Computed values

PET-OMat-S (machine-learned potential) run on TiAlC2 [P4/mmm] finished: lowest optical phonon at the zone centre (negative if imaginary) = 226.9 cm⁻¹
SCAN run on PtCdPb [F-43m] finished: volume = 22.8 Å³/atom
DFT (PBEsol) run on La2NiTiO6 [P4/mmm] finished: energy of formation = -2.90 eV/atom
DFT (PBE) run on BaPbTi2O6 [Pmm2], keeping the SrPbTi2O6 lattice (remark: without LO-TO splitting) finished: top optical phonon = 726 cm-1
EAM (force field) run on TaW6Mo [R-3m], applied [0001]–[1-100] shear of +4.5% finished: energy relative to the unstrained cell = 14.09 meV/atom, shear stress = 6.230 GPa
GFN1-xTB (tight binding) run on W2S3Se, sheet, -1.5% uniaxial strain along a shortest lattice vector finished: theoretical band gap = 2.24 eV
r2SCAN meta-GGA run on Ba2FeTl2O6 [I4/mmm] finished: net moment = 0.36 μB/atom
PBE+U run on EuRu2BP [Cmcm] finished: lattice constant a = 4.048 Å, lattice constant b = 10.98 Å, lattice constant c = 7.148 Å
DFT (PBEsol) run on In2GeSiO7 [Cm] (remark: without LO-TO splitting) finished: top optical phonon = 1060 cm-1
PET-OMat-S (machine-learned potential) run on CdZn5O6 [P3m1], at 4 GPa finished: volume = 12.7 Å³/atom
PBE+U run on Eu2RhSi3 [P6/mmm] finished: largest spin moment on one atom = 6.700 μB
optB86b-vdW run on Ni2In-type MnCoSi [P63/mmc], on the lattice of MnCoGe finished: density of states within about 0.2 eV of the Fermi level = 0.847 states/eV per atom, spin polarisation near the Fermi level = -15.23 %, largest spin moment on one atom = 2.405 μB; vs measured: unstrained MnCoSi (Pnma): ordered moment 2.6 μB (for Mn, 4.2 K, neutron diffraction)